crystal, symmetry, system, expt., functional, remark, result
monoclinic Y₄TeS₅, C2, -, -, HSE06 hybrid DFT, -, calculated bandgap energy 2.73 eV
monoclinic MgTi₃V₂Si₂O₁₆, C2/m, -, -, GGA-PBEsol, -, calculated minimum direct band gap 2.14 eV
rhombohedral Ni₆Zn₅Sb₂, R3̄m, "(0001) facet, slab: large", -, r2SCAN meta-GGA, -, H adsorption energy (r2SCAN) 0.36 eV; CO adsorption energy using the regularized-restored SCAN (r²SCAN) functional -0.27 eV; ΔE(H*) − ΔE(CO*) computed with r2SCAN 0.63 eV
orthorhombic W₉S₁₆, Cmcm, -, -, r2SCAN+rVV10, -, elastic shear modulus 37 GPa; modulus of elasticity in tension 92 GPa
rhombohedral Re₄As₆S₃, R3m, -, -, HSE06 hybrid DFT, -, calculated minimum direct band gap 0.48 eV
monoclinic ScZr₃C₃, Cm, -, -, r2SCAN+rVV10, -, magnetic moment per atom 0.00 μ_B/atom
NaRh5P3, P4/nmm, compare: mixture, -, PBEsol against the same mixture relaxed again, -, PBEsol decomposition energy ΔE_decomp (compound minus competing-phase mixture) 28 meV per atom
tetragonal CoNi₂OsRh₂Pt₃, I4mm, -, -, r2SCAN meta-GGA, the magnetic order is undecided, largest atom-resolved magnetic moment 2.22 μB; μ0M 0.00 T; absolute value of the spin polarization at EF 0.00 %; energy by which FM order is favored over the best competing order -2 meV per magnetic atom
orthorhombic DyIn₃O₆, Ibca, -, -, r2SCAN meta-GGA, 4f moments left out, magnetic moment per atom 0.00 μ_B/atom
cubic TiSi₁₅C₁₆, I4̄3m, (110) facet, -, r2SCAN meta-GGA, "on the TiSi3C4 side of (110), C nearest to Ti, H to C", kinetic barrier to dissociative adsorption of CH₄ gas with the r2SCAN meta-GGA 0.35 eV; dissociation barrier of adsorbed CH₄ (r2SCAN) 0.74 eV; transition-state (TS) energy for CH₄ splitting at the r2SCAN level 0.35 eV
tetragonal Li₂MgSiTe₄, I4̄, (101) facet, -, r2SCAN+rVV10, may be polar, surface energy σ 0.46 J/m^2
trigonal BaMgO₂, P3₁21, -, -, HSE06 hybrid DFT, -, magnetic moment per atom 0.00 μ_B/atom
orthorhombic Na₃TaTe₄, Pmn2₁, -, -, r2SCAN+rVV10, -, mass density 4.66 g/cc; ΔE vs. competing phases 37 meV per atom; cohesive energy per atom 3.47 eV/atom
orthorhombic TeSeO₄, Ima2, -, TeSeO4 (P1): volume = 15.14 Å³/atom (diffraction), r2SCAN meta-GGA, -, volume per atom 15.7 A^3/atom
orthorhombic Au₄Ga₂Ge₇, Amm2, -, -, r2SCAN meta-GGA, -, elastic shear modulus 28 GPa; modulus of elasticity in tension 75 GPa
tetragonal Cs₂BaTa₂O₇, I4/mmm, -, -, r2SCAN+rVV10, -, formation energy from the elements -3.02 eV/atom
tetragonal Ba₄Ir, I4₁/amd, -, -, r2SCAN+rVV10, -, largest atom-resolved magnetic moment 0.04 μB; μ0M 0.00 T; absolute value of the spin polarization at EF 0.00 %
FeB-type YPt, -, (001) facet, -, r2SCAN meta-GGA, -, surface energy σ 1.30 J/m^2
rhombohedral Pb₁₆HgZr₁₅O₄₈, R3, -, -, HSE06 hybrid DFT, -, formation energy from the elements -2.39 eV/atom
rhombohedral Ba₂Sr₂MgCdMo₂O₁₂, R3̄, (011̄2) facet, -, r2SCAN+rVV10, perhaps lowered by a distortion, surface energy σ 1.34 J/m^2
tetragonal Be₈PbGe₇P₁₆, P4̄, (102) facet, -, r2SCAN meta-GGA, may be polar, surface energy σ 1.10 J/m^2
trigonal Cu₃O, P3̄1m, slab: large, -, r2SCAN meta-GGA, -, H adsorption energy (r2SCAN) -1.08 eV; O adsorption energy (r2SCAN) 0.79 eV; E_ads(H) − E_ads(O) (r2SCAN) -1.87 eV
Nb2GaC MAX phase, P63/mmc, -, density = 7.73 g/cm³ (theoretical density from lattice parameters), r2SCAN meta-GGA, -, mass density 7.69 g/cc; ΔE vs. competing phases -16 meV per atom; cohesive energy per atom 6.43 eV/atom; Fermi-level density of states 0.43 per eV per atom
orthorhombic HfTi₂C, Cmmm, -, -, r2SCAN meta-GGA, -, magnetic moment per atom 0.00 μ_B/atom
cubic Sr₈Al₁₂SbO₂₄I, P4̄3m, -, -, r2SCAN meta-GGA, -, mass density 3.27 g/cc; ΔE vs. competing phases -16 meV per atom; cohesive energy per atom 6.00 eV/atom
cubic Pd₆Ga₂B, Fm3̄m, -, -, GGA-PBEsol, -, mass density 10.47 g/cc; ΔE vs. competing phases 58 meV per atom; Fermi-level density of states 0.41 per eV per atom
monoclinic K₅As₄, C2, -, -, r2SCAN+rVV10, -, mass density 2.52 g/cc; cohesive energy per atom 2.34 eV/atom; Fermi-level density of states 0.087 per eV per atom
Fe4Ir3Al, Immm, "(001) surface, slab: large", -, r2SCAN meta-GGA, -, O adsorption energy (r2SCAN) -0.19 eV
orthorhombic In₃SbS₂, Pmn2₁, -, -, r2SCAN+rVV10, -, bulk modulus B0 42 GPa
ScGa3, P63/mmc, -, -, r2SCAN meta-GGA, -, elastic shear modulus 37 GPa; modulus of elasticity in tension 97 GPa
monoclinic Cs₃Na₂Ti₈O₁₈, C2/m, -, -, r2SCAN meta-GGA, -, volume per atom 14.9 A^3/atom
rhombohedral La₃YIr₂, R3̄m, (0001) facet, -, r2SCAN meta-GGA, -, surface energy σ 0.32 J/m^2